GdCuSn (P63mc): theory against experiment

Lattice constant a. Calculations give 4.574 Å with GGA-PBE. Measurements give 4.534 Å (single crystal, single-crystal X-ray diffraction) and 4.533 Å (polycrystal, 295 K, powder X-ray diffraction).

Lattice constant c. Calculations give 7.395 Å with GGA-PBE. In the lab it is 7.373 Å (polycrystal, 295 K, powder X-ray diffraction) and 7.363 Å (single crystal, single-crystal X-ray diffraction).